Calculated properties

formula & space group & theory & remark & result & expt. \\
\hline
Ba2InSbSe5 & Cmc21 & GGA-PBE & - & lattice constant a 4.342 Å; lattice constant b 19.329 Å; lattice constant c 13.306 Å & a = 4.305, b = 18.968, c = 13.034 Å (153 K, X-ray diffraction, on the paper's own axes) \\
RbClO3 & R3m & revPBE & it relaxed far from the starting structure & lattice constant a 6.142 Å; lattice constant c 10.680 Å & a = 6.09, c = 8.13 Å (G0_7 type) \\
pyrite-type ruthenia & - & SCAN & - & lattice constant a 4.849 Å & a = 4.859 Å (time-of-flight neutron powder diffraction) \\
C15 ZrCo2 & Fd-3m & GGA-PBE & - & lattice constant a 6.902 Å & a = 6.953 Å (C15) \\